Q: What does vdW-DF give for HgAs2O6 (space group P-31m, trigonal)?
A: The C33 is 129.5 GPa, the C44 is 20.06 GPa, the ν (Hill average) is 0.337, the speed of sound (longitudinal, polycrystalline) is 5.008 km/s, the polycrystalline transverse sound velocity is 2.482 km/s and the Debye temperature from elastic constants is 354.8 K.

Q: What does BLYP give for wurtzite CdS?
A: The C33 is 80.23 GPa, the C44 is 14.67 GPa, the ν (Hill average) is 0.334, the speed of sound (longitudinal, polycrystalline) is 4.006 km/s, the polycrystalline transverse sound velocity is 2.000 km/s and the Debye temperature from elastic constants is 220.7 K.
Measurements on it find a C33 of 93.8 GPa (hexagonal, class 6mm), a C44 of 15 GPa (wurtzite, 300 K), a Poisson's ratio of 0.38 (hexagonal, 293 K, polycrystal average from single-crystal data), a longitudinal speed of sound of 4.24 km/s (wurtzite), a transverse speed of sound of 1800 m/s (hexagonal, class 6mm, piezoelectrically stiffened shear mode v4D) and a Debye temperature of 215 K (from elastic constants, low-temperature limit, T = 0).

Task: estimate the PBE result for CuPt-ordered Ga2PAs (space group R3m).
Answer: C33 144.8 GPa, C44 40.59 GPa, ν (Hill average) 0.225, empirical-model Hv 6.879 GPa, speed of sound (longitudinal, polycrystalline) 5.299 km/s and polycrystalline transverse sound velocity 3.155 km/s

Q: What does PBEsol give for VB2 (space group P63/mmc, hexagonal)?
A: The C33 is 629.9 GPa, the C44 is 254.1 GPa, the ν (Hill average) is 0.161, the speed of sound (longitudinal, polycrystalline) is 11.07 km/s, the polycrystalline transverse sound velocity is 7.036 km/s and the Debye temperature from elastic constants is 1143 K.
In the lab, VB2 (P6/mmm) shows a Debye temperature of 880 K.

Q: What does PBEsol give for InGa2N3 (space group I-4m2, tetragonal)?
A: The C33 is 236.0 GPa, the C44 is 115.5 GPa, the ν (Hill average) is 0.288, the empirical-model Hv is 12.46 GPa, the speed of sound (longitudinal, polycrystalline) is 6.536 km/s and the polycrystalline transverse sound velocity is 3.566 km/s.

Q: What does PBEsol give for Ga2O3 (space group R-3, rhombohedral) (lattice parameters set to Al2O3 values)?
A: The C33 is 375.3 GPa, the C44 is 93.26 GPa, the ν (Hill average) is 0.329, the speed of sound (longitudinal, polycrystalline) is 8.105 km/s, the polycrystalline transverse sound velocity is 4.088 km/s and the Debye temperature from elastic constants is 656.1 K.
Measurements on unstrained Ga2O3 (C2/m) find a Debye temperature of 562 K (single crystal, from elastic constants measured by resonant ultrasound spectroscopy). Measurements on unstrained Ga2O3 (β, C2/m) find a Poisson's ratio of 0.295 (single crystal).

Task: estimate the GFN1-xTB (tight binding) result for CSi7 (space group P-4m2).
Answer: C33 154.3 GPa, C44 67.29 GPa, ν (Hill average) 0.283, empirical-model Hv 8.214 GPa, speed of sound (longitudinal, polycrystalline) 8.833 km/s and polycrystalline transverse sound velocity 4.863 km/s

Q: What does PBE give for PbCd2SSe2 (space group P-3m1, trigonal)?
A: The C33 is 90.92 GPa, the C44 is 27.43 GPa, the ν (Hill average) is 0.316, the speed of sound (longitudinal, polycrystalline) is 3.608 km/s, the polycrystalline transverse sound velocity is 1.871 km/s and the Debye temperature from elastic constants is 214.4 K.